Simulation summary

crystal, space group, functional, remark, K0 [GPa], experiment
Mn2Fe4PdPtCo4, "C2/m, monoclinic", MACE-MPA-0 (machine-learned potential), -, 176, -
TaRh, "Pmma, orthorhombic", SevenNet-0 (machine-learned potential), -, 206, -
SrCa2Te3, "Immm, orthorhombic", PET-OMat-S+D3(BJ) (machine-learned potential), -, 40, -
CoPTe, "Pbca, orthorhombic", HSE06 hybrid DFT, -, 121, -
TiCo2Al3, "P4/mmm, tetragonal", DFT (PBEsol), -, 159, -
potassium manganese trichloride, "P2_1/m, monoclinic", MACE-MPA-0 (machine-learned potential), not the ground state, 13, -
HfSn4Se10, "P-3m1, trigonal", SevenNet-0+D3(BJ) (machine-learned potential), doubtful: it relaxed to a cell whose proportions differ from the given one's by over 8%, 37, -
aluminium sulphide, "Cmc2_1, orthorhombic", r2SCAN+D3(BJ), -, 46, -
In2SbP, P-4m2, DFT-LDA, -, 56, -
Ba2NiB2O6, "C2/m, monoclinic", SevenNet-l3i5 (machine-learned potential), -, 70, -
LaRuCoB2, "I-4m2, tetragonal", DFT (PBEsol), -, 133, -
γ′-gallium(II) selenide, -, r2SCAN+D3(BJ), -, 31, "GaSe (P-6m2): bulk modulus = 34 GPa (give or take 2, by compression)"
CaIr4Zn8, "I4/mmm, tetragonal", DFT (PBEsol), -, 136, -
Ba3LaY3O9, "R3, rhombohedral", SevenNet-l3i5 (machine-learned potential), -, 99, -
TiMo2NbC4, "C2/m, monoclinic", DFT (PBEsol), -, 326, -
CuZrP2, "P4/nmm, tetragonal", PET-OMAD-S (machine-learned potential), -, 133, -